{"compound": "Hf2CSe", "space_group": "P63/mmc", "system": "(11-20) surface, 6.8 Å film", "method": "HSEsol", "work function [eV]": 3.79}
{"compound": "alpha-Li3N", "system": "O on the N site, 1 out of 8", "method": "r2SCAN", "remark": "doubtful: the moment doesn't fit the electron count, so bands are partly filled on this k-mesh", "M_tot per cell [Bohr magnetons]": 0.704, "highest spin moment of any atom [Bohr magnetons]": 0.008}
{"compound": "Sr2PdAl (11-20) surface", "space_group": "#160", "system": "8.7 Å thin film", "method": "SG4", "remark": "doubtful: it includes the strain energy of another functional's geometry", "specific surface energy [J/m²]": 0.70}
{"compound": "Pd2AuZn6", "space_group": "P-62m", "system": "(10-10) surface, 6.4 Å film", "method": "TM", "average DOS within approximately ±0.2 eV of the Fermi level [states/eV per atom]": 0.415}
{"compound": "VMo2NbS8", "space_group": "Cm", "system": "neutral V-on-Mo antisite (site 1 of 2), 24-atom cell, from the pure elements", "method": "HSE06+D3(BJ)", "remark": "doubtful: it includes the strain energy of another functional's geometry", "E_form [eV]": -0.75}
{"compound": "Al2Si2O7 (010) surface", "space_group": "#14", "system": "9.3 Å thin film", "method": "r2SCAN", "specific surface energy [J/m²]": 1.20}
{"compound": "Cd5Se4Te (100) surface", "space_group": "#82", "system": "19.5 Å thin film", "method": "HSE03", "calculated electronic band gap [eV]": 1.20, "observed": "CdSe0.8Te0.2 (alloy, P63mc): band gap 1.56 eV (film, optical absorption)"}
{"compound": "Mg2Y6C (001) surface", "space_group": "#12", "system": "11.4 Å thin film", "method": "PBEsol", "work function [eV]": 3.67}